{"formula": "Al2InScN4", "sg": "I-4", "case": "uniaxially strained by +1.2% along [001]", "xc": "r²SCAN", "energy relative to the unstrained cell [meV/atom]": 0.577, "uniaxial stress, positive in tension [GPa]": 1.265}
{"formula": "Cd4PbSe5", "sg": "Imm2", "xc": "vdW-DF2", "hole mass (harmonic mean over directions) [m_e]": 2.417}
{"formula": "Zn2CdMg2O5", "sg": "R3m", "case": "uniaxially strained by +2% along [11-20], zero transverse strain", "xc": "SevenNet-0+D3(BJ) (machine-learned potential)", "energy relative to the unstrained cell [meV/atom]": 2.715, "uniaxial stress, positive in tension [GPa]": 3.348}
{"formula": "NiPtCo6", "sg": "P-6m2", "xc": "BLYP", "magnetic moment [μB/atom]": 1.35}
{"formula": "Sn2Si3Ge5", "sg": "I-4m2", "case": "under biaxial strain of +3% in the (100) plane", "xc": "MACE-MPA-0 (machine-learned potential)", "volume [Å³/atom]": 25.3}
{"formula": "Be2LiGe2", "sg": "P4/nmm", "xc": "SCAN", "remark": "doubtful", "density of states within about 0.2 eV of the Fermi level [states/eV per atom]": 0.208}
{"formula": "SnC4Si", "sg": "P3m1", "xc": "GGA-PBE", "volume [Å³/atom]": 10.6}
{"formula": "Nb2AsP", "sg": "Pc", "xc": "PET-OMAD-S (machine-learned potential)", "volume [Å³/atom]": 16.4}
{"formula": "MoSTe", "sg": "P3m1", "case": "under biaxial strain of +2% in the (0001) plane", "xc": "DFT-LDA", "calculated band gap [eV]": 0.00}
{"formula": "anatase hafnium(IV) oxide", "sg": "I41/amd", "case": "under biaxial strain of -3% in the (001) plane", "experiment": "HfO2 (phase not stated): static permittivity 25 (gate dielectric)", "xc": "GGA-PBE", "static dielectric constant": 11.6}
{"formula": "elemental tin (Sn)", "sg": "P63/mmc", "experiment": "Sn (I41/amd): bulk modulus 58.2 GPa (cast)", "xc": "GFN1-xTB (tight binding)", "bulk modulus [GPa]": 58}
{"formula": "AlSr2SbO6", "sg": "Fm-3m", "xc": "DFT-LDA", "volume [Å³/atom]": 11.5}
{"formula": "As4S3Te3", "sg": "C2/m", "xc": "DFT-LDA", "remark": "doubtful: the gap is so narrow that the bands may be crossed or inverted", "calculated band gap [eV]": 0.11}
{"formula": "Au2Cs2Br5Cl", "sg": "Fmm2", "case": "(001)-plane biaxial strain: +3%, cell clamped out of plane", "xc": "HSE06@PBE", "calculated smallest direct gap [eV]": 1.642}
{"formula": "sulvanite copper niobium sulfide", "case": "uniaxially strained by +1% along [001]", "xc": "DFT-LDA", "hole mass (harmonic mean over directions) [m_e]": 0.729, "energy relative to the unstrained cell [meV/atom]": 0.639, "uniaxial stress, positive in tension [GPa]": 1.036}
{"formula": "HfZrGe2O8", "sg": "Pm", "xc": "SevenNet-0 (machine-learned potential)", "bulk modulus [GPa]": 97}
{"formula": "ZnSnO2", "sg": "P4mm", "xc": "rev-vdW-DF2", "electron effective mass [m_e]": 0.34}
{"formula": "TaVO4", "sg": "R-3m", "xc": "r2SCAN+rVV10", "largest spin moment on one atom [μB]": 1.908}
{"formula": "NbYBe2Si2", "sg": "P-3m1", "case": "under biaxial strain of -2% in the (0001) plane", "xc": "GGA-PBEsol", "density of states within about 0.2 eV of the Fermi level [states/eV per atom]": 0.201, "energy relative to the unstrained cell [meV/atom]": 11.88, "mean in-plane stress, positive in tension [GPa]": -6.454}
{"formula": "Mn2Sr2O5", "sg": "P4/mmm", "case": "spin-polarized, FM", "experiment": "Mn2Sr2O5 (Pbam): ordered moment 3.44 μB (for Mn, at 20 K, by neutron diffraction, on a powder)", "xc": "DFT-LDA", "density of states within about 0.2 eV of the Fermi level [states/eV per atom]": 0.214, "spin polarisation near the Fermi level [%]": -5.41, "largest spin moment on one atom [μB]": 3.080}
{"formula": "Zn2Mg3O5", "sg": "C2/m", "case": "uniaxially strained by +3% along [001]", "xc": "GGA-PBEsol", "lattice constant a [Å]": 9.969, "lattice constant b [Å]": 2.980, "lattice constant c [Å]": 7.548, "density [g/cm³]": 4.872, "mean distance to the nearest neighbour [Å]": 2.117, "shortest distance from O to its first shell of neighbours [Å]": 2.100}
{"formula": "Co2CuAl3", "sg": "C2/m", "xc": "GGA-PBE", "volume [Å³/atom]": 12.7}
{"formula": "Mn3Al", "sg": "Fm-3m", "xc": "TPSS", "remark": "not the ground state", "density of states within about 0.2 eV of the Fermi level [states/eV per atom]": 0.834, "mean Fermi velocity [10⁵ m/s]": 1.870, "spin polarisation near the Fermi level [%]": -51.36, "largest spin moment on one atom [μB]": 1.514}
{"formula": "Ge2Pb9C", "sg": "P3m1", "xc": "PET-MAD-S 1.6 (machine-learned potential)", "lowest optical phonon at the zone centre (negative if imaginary) [cm⁻¹]": 12.82}
{"formula": "D03 GaFe3", "experiment": "GaFe3 (Pm-3m): volume 12.45 Å³/atom (diffraction)", "xc": "r²SCAN", "volume [Å³/atom]": 12.1}
{"formula": "Al8Se5S3", "sg": "Cm", "xc": "PET-OMat-S+D3(BJ) (machine-learned potential)", "remark": "without LO-TO splitting", "highest zone-center phonon [cm-1]": 471}
{"formula": "Sn3GeSi2N8", "sg": "C2", "xc": "PET-OMAD-S (machine-learned potential)", "bulk modulus [GPa]": 146}
{"formula": "Fe2Co2Ni", "sg": "R3m", "case": "-1.5% uniaxial strain along [11-20]", "xc": "GGA-PBEsol", "spin polarisation near the Fermi level [%]": -33.83, "largest spin moment on one atom [μB]": 2.334, "energy relative to the unstrained cell [meV/atom]": 0.972, "uniaxial stress, positive in tension [GPa]": -2.166}
{"formula": "Y2NP", "sg": "R-3m", "case": "uniaxially strained by +1.6% along [1-100]", "xc": "PET-OMAD-S (machine-learned potential)", "energy relative to the unstrained cell [meV/atom]": 2.080, "uniaxial stress, positive in tension [GPa]": 2.386}
{"formula": "tetragonal thallium indium telluride", "sg": "I4/mcm", "xc": "GGA-PBE", "hole mass (harmonic mean over directions) [m_e]": 0.439}
{"formula": "Ti2VPtSi4", "sg": "Pm", "case": "at 4 GPa", "xc": "GGA-PBEsol", "volume [Å³/atom]": 13.9}
{"formula": "AlInCo4Fe2", "sg": "R-3m", "case": "(0001)-plane biaxial strain: +3.6%, cell clamped out of plane", "xc": "GGA-PBE", "magnetic moment [μB/atom]": 1.28}